| Formula | Space group | Case | Theory | Remark | Result | expt. |
|---|---|---|---|---|---|---|
| TiSTe | P$\bar{6}$m2 | at 3 GPa | LDA | - | magnetization M 0.00 Bohr magnetons per atom | - |
| AuAg$_{2}$K$_{3}$Cl$_{6}$ | C2/m | - | LDA | doubtful: it includes the strain energy of another functional's geometry | E$_{form}$ -1.16 eV/atom | - |
| TlGe$_{2}$Sb | I$\bar{4}$2d | - | SevenNet-l3i5 (machine-learned potential) | without LO-TO splitting | highest phonon wavenumber at q = 0 (without LO–TO splitting) 178 cm^-1 | - |
| In3Al3Sb2As4 | P3m1 | - | HSE06 | - | mean atomic volume 27.8 Å³/atom | - |
| AgAl4 | R-3m | +2% uniaxial strain along [11-20], other dimensions held | r2SCAN | - | density of states within about 0.2 eV of the Fermi energy 0.298 states/eV per atom; elastic strain energy 3.216 meV/atom; uniaxial stress (tension positive) 3.068 GPa | - |
| PdP$_{2}$O$_{6}$ | Pmna | +1.5% uniaxial strain parallel to [100] | r2SCAN | - | lowest zone-centre optic mode frequency (negative when imaginary) 49.79 cm^-1 | - |
| CdHg$_{3}$SeTe$_{3}$ | Pmm2 | - | Stillinger-Weber (force field) | without LO-TO splitting | highest phonon wavenumber at q = 0 (without LO–TO splitting) 203 cm^-1 | - |
| IrRuTiMg | F$\bar{4}$3m | (111) plane strained biaxially by +2% | LDA | - | density of states within about 0.2 eV of the Fermi energy 0.724 states/eV per atom; Fermi-surface average of v$_{F}$ 4.313 10⁵ m/s | - |
| Mg$_{4}$SSe$_{2}$Te | P$\bar{4}$m2 | -1.6% uniaxial strain parallel to [110] | HSE06 | - | computed bandgap 2.78 eV | - |
| Lu$_{2}$NS | P6$_{3}$/mmc | - | PET-OMat-S (machine-learned potential) | - | E$_{form}$ -1.88 eV/atom | - |
| Hg$_{2}$SrGe$_{2}$ | I4/mmm | with the lattice vectors of SrHg$_{2}$In$_{2}$ | PBEsol+D3(BJ) | - | computed bandgap 0.00 eV | - |
| RuHfN | P4/nmm | - | PBEsol | - | mean atomic volume 12.3 Å³/atom | - |
| NbOIBr | P1 | - | r2SCAN+D3(BJ)-ATM | - | computed bandgap 1.10 eV | - |
| Sn$_{4}$GeTe$_{5}$ | R$\bar{3}$m | - | optB88-vdW | doubtful: the gap is so narrow that the bands may be crossed or inverted | computed direct band gap 0.035 eV | - |
| Sc$_{2}$Mg$_{2}$N$_{2}$SO | I4/mmm | - | HSE06 | - | polycrystalline transverse sound velocity 5.545 km/s; Debye temperature from elastic wave velocities 790.8 K | - |
| ScYLi$_{2}$SeS$_{3}$ | Pm | - | PBEsol | - | ε$_{s}$ 20.3 | - |
| YWN3 | R3c | -2% uniaxial strain along [11-20] | DD-PBE0+SOC | - | computed direct band gap 2.024 eV | - |
| Mg$_{3}$NSb | Pm$\bar{3}$m | at 10 GPa | PBEsol | - | lowest zone-centre optic mode frequency (negative when imaginary) 181.9 cm^-1; linear birefringence (e-ray index minus o-ray index) 0.000 | - |
| SnCd$_{2}$SiAs$_{4}$ | I$\bar{4}$2m | - | r2SCAN | - | lattice parameter along the a axis 5.829 Å; c-axis length 12.28 Å; ρ 5.344 g/cm^3; mean distance to the closest neighbouring atom 2.478 Å; shortest bond length from As to its first coordination sphere 2.381 Å; largest As–ligand distance in the first coordination shell 2.667 Å | - |
| Cs4TlI4Cl | I4 | -1.6% uniaxial strain along [100] | DD-RSH-CAM | - | computed direct band gap 6.119 eV | - |
| ZnPt$_{2}$MgBa | I$\bar{4}$m2 | - | TM | - | E$_{form}$ -0.55 eV/atom | - |
| TlRbS$_{5}$ | Cm | - | MACE-MPA-0 (machine-learned potential) | doubtful: it relaxed to a cell whose proportions differ from the given one's by over 8%; without LO-TO splitting | highest phonon wavenumber at q = 0 (without LO–TO splitting) 454 cm^-1 | - |
| SnCdPbS$_{3}$ | P3m1 | - | HSE06 | - | E$_{form}$ -0.51 eV/atom | - |
| Al$_{2}$InBAs$_{4}$ | P3m1 | - | HISS | - | computed bandgap 0.33 eV | - |
| InAl2N3 | P-3m1 | +3% uniaxial strain along [1-100] | rMS-RPBEl | - | elastic strain energy 8.684 meV/atom; uniaxial stress (tension positive) 9.256 GPa | - |
| Al$_{2}$GaInN$_{4}$ | P$\bar{4}$2m | (001) plane strained biaxially by -1% | r2SCAN | - | computed bandgap 2.41 eV | - |
| Ga$_{2}$MgSr | Fm$\bar{3}$m | - | r2SCAN | - | ρ 4.446 g/cm^3; mean distance to the closest neighbouring atom 3.124 Å; lattice parameter along the a axis 7.215 Å; mean bond length between the Ga site and its 8 nearest neighbours 3.124 Å | - |
| ThNa$_{2}$As$_{2}$ | P$\bar{3}$m1 | - | PET-OMat-S (machine-learned potential) | - | E$_{form}$ -0.84 eV/atom | - |
| beta-Ga$_{2}$O$_{3}$ | C2/m | (001) plane strained biaxially by +1% | LDA | - | elastic strain energy 2.195 meV/atom; average of the two in-plane principal stresses (tension taken as positive) 3.376 GPa | - |
| zinc-blende CdSe | F$\bar{4}$3m | +1% uniaxial strain parallel to [110] | MACE-MPA-0+D3(BJ) (machine-learned potential) | - | elastic strain energy 0.272 meV/atom; uniaxial stress (tension positive) 0.299 GPa | - |
| tetragonal MoGe$_{2}$ | - | -2.4% uniaxial strain parallel to [100] | r2SCAN | - | mean atomic volume 14.8 Å³/atom | unstrained MoGe2 (Pnma): volume = 15.65 Å³/atom (diffraction) |
| Sr$_{2}$Ca$_{2}$Cd$_{2}$P$_{2}$BiSb | Cm | with the lattice vectors of Sr$_{2}$Ca$_{2}$Mg$_{2}$P$_{2}$BiSb | CAM-B3LYP+SOC | - | computed direct band gap 3.051 eV | - |